Calculated properties

| formula | space group | case | functional | remark | volume [Å³ per atom] | observed |
|---|---|---|---|---|---|---|
| trigonal selenium | - | - | rev-vdW-DF2 | doubtful: it relaxed to a cell whose proportions differ from the given one's by over 8% | 25 | volume = 26.10 Å³/atom (diffraction) |
| C$_{10}$H$_{14}$O$_4$Pt | P-1, #2 | at 4 GPa | r2SCAN+D3(BJ) | - | 8 | C10H14O4Pt (P-1) at ambient pressure: volume = 9.54 Å³/atom (200 K, diffraction) |
| ordered Sn$_{1.5}$Si$_{2.5}$GeC$_3$ | P3m1, #156 | - | rev-vdW-DF2 | - | 15 | - |
| AuLa$_3$N$_3$ | P4/mmm, #123 | +0.75% uniaxial strain along [100] | r2SCAN meta-GGA | - | 19 | - |
| Zn$_2$Pt$_2$La | I4/mmm, #139 | - | DFT (PBEsol) | - | 19 | - |
| BaPd2Te4 | P21/m | - | r2SCAN meta-GGA | - | 32 | - |
| ZrMn6GaPb5 | P-6m2 | - | DFT (PBEsol) | not the ground state | 17 | - |
| ordered Ta$_{0.5}$Nb$_{0.5}$Zn$_2$Tl | P4/mmm, #123 | -0.5% biaxial strain in the (110) plane | DFT (PBEsol) | - | 17 | - |
| ZnPbO3 | R32 | R32 order with 71% unlike pairs | MACE-MPA-0 (machine-learned potential) | - | 13 | - |
| Cu$_2$CoLa$_6$Ba$_3$ | P-31c, #163 | - | r2SCAN+rVV10 | - | 38 | - |
| Cu$_2$AgNi | P2/m, #10 | - | vdW-DF3-opt1 | - | 13 | - |
| Cr2Co3Sn2 | R3m | -1% biaxial strain in the (0001) plane | DFT (PBEsol) | - | 14 | - |
| ordered In$_{0.75}$Al$_{0.25}$Sb | C2/c, #15 | - | PET-MAD-S 1.6 (machine-learned potential) | - | 27 | - |
| C$_2$As$_2$F$_{12}$N$_2$Te$_4$ | P2$_1$/c, #14 | - | BEEF-vdW | - | 21 | - |
| Y$_4$SiO$_8$ | C2/m, #12 | - | SevenNet-l3i5 (machine-learned potential) | - | 14 | - |
| ordered ZrSe$_{0.25}$S$_{1.25}$Te$_{0.5}$ | P1, #1 | - | rVV10 | - | 26 | - |
| double perovskite barium zinc tungstate | - | - | LDA+U | - | 13 | volume = 13.37 Å³/atom (diffraction) |
| InTe | Fm-3m | -2.4% uniaxial strain along [111] | r2SCAN-L | - | 30 | unstrained InTe (Fm-3m): volume = 29.22 Å³/atom (diffraction) |
| PtNi4In | P-6m2 | - | DFT (PBEsol) | - | 13 | - |
| CuPtCo2O4 | P2/c | - | MACE-MPA-0 (machine-learned potential) | - | 11 | - |
| Bi2Al2Te3S3 | Pm | - | HSE06+D3 | - | 27 | - |
| tetragonal thallium monosulfide | I4/mcm, #140 | - | DFT (PBEsol) | - | 25 | volume = 25.76 Å³/atom (diffraction) |
| La4AuAg2In | R-3m | - | DFT (PBEsol) | - | 27 | - |
| GaNi$_2$Mg | P4$_2$/mmc, #131 | - | r2SCAN+rVV10 | - | 13 | - |
| calcium zinc oxysulfide | Cmc2$_1$, #36 | - | MACE-MPA-0 (machine-learned potential) | - | 18 | - |
| CuPt$_5$ | P4/mmm, #123 | - | MEAM (force field) | - | 15 | - |
| ZnSr$_2$Ba$_3$O$_6$ | C2, #5 | - | HSE06 hybrid DFT | - | 18 | - |
| Ga$_4$RhRu$_5$Mn$_2$ | Cm, #8 | +3% biaxial strain in the (010) plane | CHGNet 0.3.0 (machine-learned potential) | not the ground state | 14 | - |
| Mn$_3$V | Pm-3m, #221 | - | r2SCAN meta-GGA | - | 11 | - |
| InSbF$_6$ | C2/m, #12 | -3% uniaxial strain along [100] | DFT (PBEsol) | - | 18 | - |
| SnTa | F-43m, #216 | - | DFT (PBEsol) | - | 30 | - |
| AlIn$_6$Sb$_7$ | R3, #146 | - | HISS | - | 34 | - |